Formula & Space group & Method & Average volume per atom [Å3/atom] & experimental value \\
\hline
Na2LiCuBr5 & Cmc2_1 & r²SCAN+U+rVV10 & 24.3 & - \\
FrOs2O6 & Fd-3m & r²SCAN & 14.7 & - \\
La5Rh2 & C2/c & r²SCAN & 30.5 & - \\
CaSn3S4 & Cmmm & r²SCAN & 24.4 & - \\
LaCuInGa2 & Imm2 & r²SCAN & 20.6 & - \\
RbYSnCl6 & P312 & r²SCAN+rVV10 & 33.3 & - \\
Na4TlF5 & C2/m & r²SCAN & 14.2 & - \\
CaScAu2 & P4/mmm & r²SCAN & 21.4 & - \\
HfV(PO4)3 & R3c & r²SCAN & 13.9 & - \\
NaPd5As2 & Immm & r²SCAN & 17.3 & - \\
La6C2NF3 & C2/m & r²SCAN & 19.2 & - \\
Sr2EuCu2RuO8 & P4/mmm & r²SCAN+U & 12.3 & - \\
TiRhAu & Imm2 & r²SCAN & 15.7 & - \\
TbSb2 & Cmce & r²SCAN+rVV10 & 27.5 & - \\
RhPd3Pt4 & I4/mmm & r²SCAN & 15.0 & - \\
LaPtAuCd2 & I4mm & r²SCAN & 22.7 & - \\
CsRb3Ag2As2 & Pm & r²SCAN+rVV10 & 33.0 & - \\
V4Mo3Fe & P4/mmm & r²SCAN & 13.9 & - \\
TiNi9Ga2 & P4/mmm & r²SCAN & 11.2 & - \\
NaBaHgAs & F-43m & r²SCAN+rVV10 & 28.6 & - \\
Sc2MnSi3 & P6_3/mmc & r²SCAN & 15.1 & - \\
Li4Cu3CrO8 & R-3m & r²SCAN+U & 8.6 & - \\
Au3Sn2Bi & P2_1/m & r²SCAN & 23.9 & - \\
Fr3Cu3As2 & R-3m & r²SCAN+rVV10 & 31.0 & - \\
Sr2MgAg4Zn3 & P-4m2 & r²SCAN & 22.4 & - \\
CoNi2InC & P4/mmm & r²SCAN & 11.3 & - \\
TiRhGa2 & Cmcm & r²SCAN & 15.3 & - \\
Hg3CrO2F6 & C2/m & r²SCAN+U+rVV10 & 15.0 & - \\
dhcp Gd & - & r²SCAN & 34.4 & Gd (Im-3m): volume = 33.22 Å³/atom (diffraction) \\
Cs2Rb3Br5 & C2/m & r²SCAN+rVV10 & 43.2 & - \\
Rb3TaCl2F6 & C2/m & r²SCAN & 25.6 & - \\
RaBAsO5 & P3_121 & r²SCAN & 14.5 & - \\